DFT results

CoCrO3 [R-3] | DFT-PBEsol (remark: doubtful: a reported test of magnetic order or of stability may not show what is said of it) | magnetic moment: 0.60 Bohr magnetons per atom
F4FeLi [Cmmm] | rSCAN | magnetic moment: 0.00 Bohr magnetons per atom
L12 Ni3Co [Pm-3m] | r²SCAN+SOC | magnetic moment: 1.03 Bohr magnetons per atom [expt.: Ni3Co (alloy, Fm-3m): saturation moment per atom 0.9625 μB (magnetic induction)]
F3IMn2 [Cm] | DD-RSH-CAM (remark: not the ground state) | magnetic moment: 1.67 Bohr magnetons per atom
CoCrTa2 [Fm-3m], in the Ta2CrRu lattice | GAM | magnetic moment: 0.28 Bohr magnetons per atom
Gd2LaPb9 [P-3m1] | DFT (r2SCAN) | magnetic moment: 1.19 Bohr magnetons per atom
InV3 [Pm-3n], in the Ta3In lattice | hybrid DFT (HSE06) | magnetic moment: 1.04 Bohr magnetons per atom
Ni2Si2V [I4/mmm] | DFT (r2SCAN) | magnetic moment: 0.22 Bohr magnetons per atom
rubidium tetrachloromanganate(II) (Rb2MnCl4) [I4/mmm] | DFT (LDA) | magnetic moment: 0.00 Bohr magnetons per atom
Cl6MnPt [R-3] | r²SCAN+rVV10 | magnetic moment: 0.00 Bohr magnetons per atom
Ca2HfVSb4 [P2/m] | DFT-PBEsol | magnetic moment: 0.20 Bohr magnetons per atom
Cu2I4Mn [I-42m] | hybrid DFT (HSE06) | magnetic moment: 0.00 Bohr magnetons per atom
FeNb5 [P4/mmm], (001)-plane biaxial strain: +1.6%, cell clamped out of plane | hybrid DFT (HSE06) | magnetic moment: 0.07 Bohr magnetons per atom
YbCo2 [Fd-3m], +3% biaxial strain in the (001) plane, other dimensions held | DFT-PBEsol | magnetic moment: 0.92 Bohr magnetons per atom
GdIrSi3 [I4mm] | hybrid DFT (HSE06) | magnetic moment: 1.39 Bohr magnetons per atom
AgBiEu [P6_3mc] | PBEsol+SOC | magnetic moment: 2.33 Bohr magnetons per atom
Ag4Al2GdY5 [I4/mmm] | DFT (r2SCAN) | magnetic moment: 0.61 Bohr magnetons per atom
Mn2CoSn [F-43m], -1% biaxial strain in the (111) plane | MS-PBEl (remark: doubtful: the run may have ended in a false, metastable or unconverged electronic or spin state) | magnetic moment: 2.19 Bohr magnetons per atom [expt.: unstrained Mn2CoSn (F-43m): saturation moment per atom 0.745 μB (polycrystal, 5 K, SQUID)]
AgCo2Ga2 [P-3m1] | LDA (VWN) | magnetic moment: 0.00 Bohr magnetons per atom
CoFeGa2 [C2/m] | hybrid DFT (HSE06) (remark: doubtful: it relaxed to a cell whose proportions differ from the given one's by over 8%) | magnetic moment: 0.92 Bohr magnetons per atom
CsCl-type CuTi, in the TiRu lattice | DFT-PBEsol | magnetic moment: 0.00 Bohr magnetons per atom
CMgNi2Rh [P4/mmm], in the MgCoNi2C lattice | LDA (VWN) | magnetic moment: 0.00 Bohr magnetons per atom
Mn2CoIn [F-43m] | DFT-PBEsol (remark: not the ground state) | magnetic moment: 1.91 Bohr magnetons per atom [expt.: saturation moment per atom 0.475 μB (polycrystal, 5 K, SQUID)]
iron platinum (FePt) [Amm2] | DFT (r2SCAN) | magnetic moment: 1.75 Bohr magnetons per atom [expt.: FePt (P4/mmm): saturation moment per atom 1.7 μB (magnetization)]
chromium tetrafluoride (CrF4) [P2_1/c] | PBEsol+SOC | magnetic moment: 0.40 Bohr magnetons per atom
Ni5Si [Cmmm] | rev-vdW-DF2 | magnetic moment: 0.08 Bohr magnetons per atom
CoIr2 [P-3m1] | optB86b-vdW | magnetic moment: 0.51 Bohr magnetons per atom
As2Fe3 [P-3m1] | DFT-PBEsol | magnetic moment: 0.17 Bohr magnetons per atom
B20 MnSi [P213] | PBEsol+SOC | magnetic moment: 0.49 Bohr magnetons per atom [expt.: saturation moment per atom 0.2 μB (below Curie temperature)]
L12 CoPt3 | r²SCAN+rVV10 (remark: doubtful: the run may have ended in a false, metastable or unconverged electronic or spin state) | magnetic moment: 0.83 Bohr magnetons per atom [expt.: saturation moment per atom 0.7 μB]
Eu3InO [Pm-3m] | DFT (r2SCAN) | magnetic moment: 4.26 Bohr magnetons per atom
F6MoSr [C2/m], +0.75% (100) biaxial strain | HSE03 | magnetic moment: 0.25 Bohr magnetons per atom